orthorhombic O$_{3}$SiSr in #33, (010) facet, 5.6 Å film; DFT-PBEsol; EA: 1.53 eV
PrRh2Si2 in I4/mmm; PBEsol+U; electronic density of states near the Fermi level (within about 0.2 eV): 0.464 states/eV per atom; spin polarization ratio near the Fermi energy: -1.29 %; maximum spin magnetic moment on a single atom: 1.925 μB; vs experiment: ordered moment 2.99 μB (polycrystal, for Pr, neutron diffraction)
K2AuBi in Cmcm; RS-DDH; calculated largest gap near E$_{F}$: 1.573 eV; calculated gap between the highest occupied and lowest unoccupied levels: 1.573 eV
cubic PSr$_{2}$ in #227, (110) facet, 11.0 Å film; DFT-PBEsol; surface formation energy: 0.67 J/m^2
trigonal AgS$_{2}$Sc in #156; hybrid DFT (HSE06); B$_{0}$: 71 GPa
orthorhombic Bi$_{2}$Cu$_{2}$HfO$_{4}$SSe in #63; DFT (r2SCAN); enthalpy of formation: -1.56 eV per atom
monoclinic Co$_{5}$Cr in #12, (100) facet, 3.7 Å film; PBEsol+SOC (remark: doubtful); magnetic moment: 0.96 μB per atom
rhombohedral CGaNb$_{2}$ in #166, (11-20) facet, 7.8 Å film; PET-OMat-S (machine-learned potential); surface formation energy: 2.25 J/m^2
rhombohedral GeMn$_{3}$Nb$_{2}$ in #166, neutral Ge-on-Nb antisite, 24-atom cell; DFT (r2SCAN); mean radial shift ⟨Δr⟩ of the defect's first neighbours (negative if inward): -0.004 Å; maximum atomic displacement in the host lattice: 0.180 Å
tetragonal PtRh$_{2}$ in #139, (100) facet, 4.1 Å film; hybrid DFT (HSE06); electronic density of states near the Fermi level (within about 0.2 eV): 0.869 states/eV per atom
monoclinic Ge$_{2}$SnTe$_{4}$ in #12; r2SCAN+SOC (remark: doubtful: it includes the strain energy of another functional's geometry); enthalpy of formation: -0.05 eV per atom
Ni$_{4}$Zn, slab model of the (110) surface, about 12 Å thick ({210} on the underlying cubic axes), with Co for the outermost Ni; BEEF-vdW; magnetic moment: 0.49 μB per atom
monoclinic In$_{3}$N$_{8}$Sc$_{4}$Y in #6, neutral vacancy on the N sublattice (site 2 of 8), 32-atom cell, from the pure elements; DFT (r2SCAN); E$_{form}$: 3.68 eV
cubic GaIrTiZn in #216; HISS+SOC; calculated band gap: 0.75 eV
B20 NiSi, Pd substitutional on Si, 1 in 16; DFT (LDA); electronic density of states near the Fermi level (within about 0.4 eV): 0.334 states/eV per atom
cubic AlNi$_{2}$Ta in #225; r2SCAN+rVV10; volume: 13.0 Å³ per atom